First-principles data

According to optB86b-vdW, Ti2PtAg in P4/mmm has a mean atomic volume of 16 A^3/atom.
At the PET-MAD-S 1.6 (machine-learned potential) level, Ta3Ir5 in Amm2 (P = 6 GPa) (remark: without LO-TO splitting) shows a highest Γ-point phonon frequency of 217 cm⁻¹.
According to PBEsol, VSi3C4 in Cm has an average DOS within approximately ±0.2 eV of the Fermi level of 0.333 states/eV per atom, a spin polarization around the Fermi energy of 48.13 % and a maximum local spin moment of 0.612 Bohr magnetons.
According to PBEsol+D3(BJ), CaS3 in Aea2 has a mean atomic volume of 20 A^3/atom.
According to PBEsol, Sc3In2AlN6 in P2/m (remark: doubtful) has a mean high-frequency relative permittivity of 10.28 and a directionally averaged long-wavelength refractive index of 3.206.
At the r²SCAN+rVV10 level, GeSi6C in P3m1 (+1.5% biaxial strain in the (0001) plane, other dimensions held) shows an average DOS within approximately ±0.2 eV of the Fermi level of 0.059 states/eV per atom.
At the PET-MAD-S 1.6 (machine-learned potential) level, ordered Sn0.125Ge0.125Si0.75 in Pm shows a mean atomic volume of 22 A^3/atom.
At the r2SCAN level, HfTiB4 in P6/mmm (2 + 2 superlattice) (remark: doubtful: the average over energy may be far from the value at the Fermi level itself, and can even change the other way) shows an average DOS within approximately ±0.4 eV of the Fermi level of 0.115 states/eV per atom.
At the PBEsol level, ordered Zn0.5Cd0.5Se in Pmc21 (remark: without LO-TO splitting) shows a highest Γ-point phonon frequency of 217 cm⁻¹.
According to PBEsol+SOC, AgIrCuAl3 in P2/m has an average DOS within approximately ±0.2 eV of the Fermi level of 0.365 states/eV per atom.
At the SevenNet-0 (machine-learned potential) level, strontium zirconium trioxide (SrZrO3) in Pnma shows a mean atomic volume of 14 A^3/atom. Measurements on it find a volume of 13.79 Å³/atom (diffraction).
At the rVV10 level, BiN2F5 in Immm shows an E_f of -1.4 eV/atom.